Crystal; Symmetry; Case; Method; Remark; Result; experimental value
CoCuCs2S2Cl; Cccm; -; DFT (r2SCAN); -; atomic volume 25.6 A^3/atom; -
ScNiAs (scandium nickel arsenide); F-43m; -; TASK; -; calculated bandgap 0.71 eV; -
LaOsIrSi; Cmcm; -; DFT (r2SCAN); -; net magnetic moment μ 0.00 Bohr magnetons per atom; -
Na(NH3)BH4; Cc; no spin; DFT (r2SCAN); -; atomic volume 10.1 A^3/atom; -
Mg(ClO4)2·4H2O; C2/m; -; the Bethe-Salpeter equation (on r2SCAN's bands); -; "Bethe-Salpeter binding energy Eb of the first singlet exciton 2.358 eV; splitting between the lowest singlet and the first non-dark singlet 197 meV; singlet–triplet exchange splitting of the lowest exciton 700.2 meV"; -
Ti4TaSi3; I4/mcm; -; DFT (PBE); -; net magnetic moment μ 0.00 Bohr magnetons per atom; -
DyNi4B4 (dysprosium nickel boride); P4_2/n; -; DFT (PBE); 4f moments left out; net magnetic moment μ 0.00 Bohr magnetons per atom; -
CsCuNpTe3 (cesium copper neptunium telluride); Cmcm; -; r2SCAN+rVV10; -; net magnetic moment μ 0.00 Bohr magnetons per atom; -
PdHgSn intermetallic; F-43m; -; DFT (r2SCAN); -; formation enthalpy -0.22 eV atom⁻¹; -
Mn2O3 (manganese oxide); Cc; -; r2SCAN+U+rVV10; -; net magnetic moment μ 1.60 Bohr magnetons per atom; -
MoCr2C2 (molybdenum chromium carbide); Pnma; -; DFT (PBE); -; formation enthalpy -0.09 eV atom⁻¹; -
Na2ZnSe2; Ibam; -; DFT (PBEsol); -; formation enthalpy -0.91 eV atom⁻¹; -
Cr2P2O7; C2/m; compare: mixture; DFT-LDA; -; "volume in the local-density approximation 11.20 A^3/atom; formation energy in the local density approximation -2.124 eV atom⁻¹; largest atomic magnetic moment in the local density approximation 2.92 μB"; Cr2P2O7 (C2/c): volume 11.83 Å³/atom (140 K, diffraction)
Li2Pt3S4 (lithium platinum sulfide); Immm; -; hybrid DFT (HSE06); -; calculated bandgap 1.49 eV; -
spinel Ni2CuS4; -; -; DFT (PBE); -; atomic volume 15.8 A^3/atom; -
Ca2TiReO6 (calcium titanium rhenium oxide); P2_1/c; -; DFT (r2SCAN); -; atomic volume 11.4 A^3/atom; -
AlTi4CO2; P6_3/mmc; -; DFT (r2SCAN); -; formation enthalpy -1.76 eV atom⁻¹; -
SrI2 (strontium iodide); Pbca; -; DFT (r2SCAN); -; atomic volume 42.7 A^3/atom; volume 41.18 Å³/atom (diffraction)
Ti6PtAlN2; Fm-3m; -; DFT (r2SCAN); -; "max. atomic moment 0.16 μB; μ0M 0.13 T; absolute spin polarisation at the Fermi level 48 %; energy of the lowest non-ferromagnetic order relative to the ferromagnetic state 0.1 meV per magnetic atom"; -
AlB2-type VB2; -; -; DFT (r2SCAN); -; bulk modulus 296 GPa; bulk modulus 322 GPa
FeGaCl6 (iron gallium chloride); P2/c; -; r2SCAN+U; -; calculated lowest direct bandgap 1.76 eV; -
CuMn2F6; Cc; -; r2SCAN+U; -; formation enthalpy -2.57 eV atom⁻¹; -
In2Se3; R3m; -; hybrid DFT (HSE06); -; calculated bandgap 1.34 eV; band gap 1.25 eV (alpha (3R), rhombohedral layered, 300 K, scanning tunnelling spectroscopy)
Ti2Ga intermetallic; P6_3/mmc; -; DFT (PBE); -; formation enthalpy -0.40 eV atom⁻¹; formation enthalpy -117 kJ/mol (give or take 0.015, by high-temperature direct synthesis calorimetry)